GGA-PBEsol gives α-ZrSi (-3% isotropic strain within the (001) plane) a calculated band gap of 0.00 eV. Experiment gives unstrained ZrSi (B27, Pnma) a band gap of 0 eV (metallic, no gap).
GGA-PBE predicts that Nb1 O4 Y1 (P2_1/c) (uniaxial strain ε = -1.2% along [001]) has a calculated band gap of 2.21 eV. Experiment gives unstrained Nb1 O4 Y1 (C2/c) an optical gap of 4.3 eV (luminescence excitation spectrum).
HSE06@PBE gives Cd1 Ge1 H2 O4 (Pm) (-0.5% isotropic strain within the (001) plane) a calculated band gap of 3.02 eV.
GGA-PBE gives As1 Nb2 P3 Ta2 (Pmm2) (uniaxial strain ε = -1.2% along [100]) a calculated band gap of 0.00 eV.
r²SCAN gives RuTe2 (Pa-3) (+1% biaxial strain in the (001) plane) a calculated band gap of 0.33 eV. Measurements on unstrained RuTe2 (Pa-3) find a band gap of 0.39 eV (single crystal, optical absorption).
GLLB-SC predicts that Ge1 O4 Zr1 (Cmmm) (at p = 6 GPa) has a calculated band gap of 3.83 eV.
r²SCAN predicts that a two-dimensional crystal of ordered W0.5Mo0.5Te2 (both in-plane lattice constants changed by -0.8%) has a calculated band gap of 1.19 eV.
HSE06@PBE gives In2 O4 Pb1 (Ama2) (+2.25% [001]/[010] shear strain) a calculated band gap of 3.60 eV.